Computed values

GaInO2, two-dimensional (2D) nanosheet / PBE+D3(BJ) (remark: doubtful) / ionization potential 7.44 eV
PdNiGe2 in P21/c, -1.5% biaxial strain in the (001) plane / PBE / longest distance from Ni to its first shell of neighbours 2.963 Å / strain normal to the (001) plane 1.833 %
trigonal Nb4TaCN4 in P3m1 / PET-OMAD-S (machine-learned potential) / energy of formation -1.16 eV per atom
tetragonal SnGeSi6 in P-42m, at 1.5 GPa / SevenNet-0 (machine-learned potential) / lowest optical phonon at the zone centre (negative if imaginary) 106.8 cm⁻¹
tetragonal SiO2 in P4_12_12, at 5 GPa / PBEsol (remark: doubtful: it includes the strain energy of another functional's geometry) / enthalpy relative to the P6222 structure -25.46 meV/atom
tetragonal Al2TiLa3O9 in P4/mmm / SevenNet-l3i5 (machine-learned potential) / bulk modulus 194 GPa
h-MgO in P63/mmc / PBEsol / volume 11.1 Å³ per atom [lab value: MgO (Fm-3m): volume = 9.31 Å³/atom (296 K, diffraction)]
monoclinic Al3Hg5 in C2 / LDA / volume 20.8 Å³ per atom
trigonal SnSi7C4Ge4 in P3m1 / PBE / density of states within about 0.4 eV of the Fermi level 0.133 states/eV per atom
cubic W2Ni in Fm-3m / PET-OMat-S (machine-learned potential) (remark: without LO-TO splitting) / top optical phonon 199 cm⁻¹
cubic ZnPtZr6 in Pm-3 / PBE (remark: doubtful: it includes the strain energy of another functional's geometry) / energy of formation -0.33 eV per atom
CaCdS2O8 in Amm2, -1.2% uniaxial strain along [100] / PBEsol / energy relative to the unstrained cell 1.026 meV/atom / uniaxial stress, positive in tension -1.910 GPa
triclinic H12CuSnN2O6 in P-1, -1.5% biaxial strain in the (100) plane / r2SCAN+D3(BJ) / computed band gap 1.61 eV
PtZrS2Se2, two-dimensional (2D) nanosheet, +3% uniaxial strain along a shortest lattice vector / r2SCAN (remark: doubtful) / ionization potential 6.16 eV
orthorhombic NiPdPtFe in Pmmm / PBE / density of states within about 0.2 eV of the Fermi level 0.798 states/eV per atom / spin polarisation near the Fermi level -54.63 % / largest spin moment on one atom 3.232 μB
orthorhombic BN in Fmm2, +2.4% biaxial strain in the (010) plane / GFN1-xTB (tight binding) / computed smallest direct gap 3.670 eV [lab value: BN (hexagonal (h-BN), P63/mmc): smallest direct gap = 6.4 eV (film, 300 K, photocurrent spectroscopy)]
rhombohedral Al2Ga3As4Sb in R3m, +2.4% biaxial strain in the (0001) plane, other dimensions held / LDA / energy relative to the unstrained cell 13.66 meV/atom / mean in-plane stress, positive in tension 3.693 GPa
monoclinic LiSbSe2 in Cm / LDA / volume 22.3 Å³ per atom
trigonal AlCuAg in P3m1, at 3 GPa / EAM (force field) / lowest optical phonon at the zone centre (negative if imaginary) 80.50 cm⁻¹
BaMnSb2 in I4/mmm, +0.75% uniaxial strain along [110] / AM05 / largest spin moment on one atom 4.081 μB [lab value: BaMnSb2 (I4/mmm): ordered moment = 3.95 μB (for Mn, at 4 K, by neutron diffraction, on a single crystal)]
orthorhombic Sn2CuAu in Pnnm / TPSS / computed band gap 0.00 eV
AuCu3-type Pd3La / PBEsol (remark: without LO-TO splitting) / top optical phonon 160 cm⁻¹
tetragonal NiIrSr2O6 in I4/m, at 16 GPa / r2SCAN+rVV10 (remark: doubtful: the run may have ended in a false, metastable or unconverged electronic or spin state) / density of states at the Fermi level 1.088 states/eV per atom / largest spin moment on one atom 0.000 μB
ThCr2Si2-type Rh2BaAs2 / PBEsol / density of states within about 0.2 eV of the Fermi level 0.654 states/eV per atom / Drude plasma energy (mean over directions) 4.115 eV / Drude plasma energy (in the basal plane) 4.068 eV / Drude plasma energy (along c) 4.207 eV / resistivity times mean free path, ρλ (mean over directions) 14.39 10⁻¹⁶ Ω m² / resistivity times mean free path, ρλ (in the basal plane) 14.25 10⁻¹⁶ Ω m²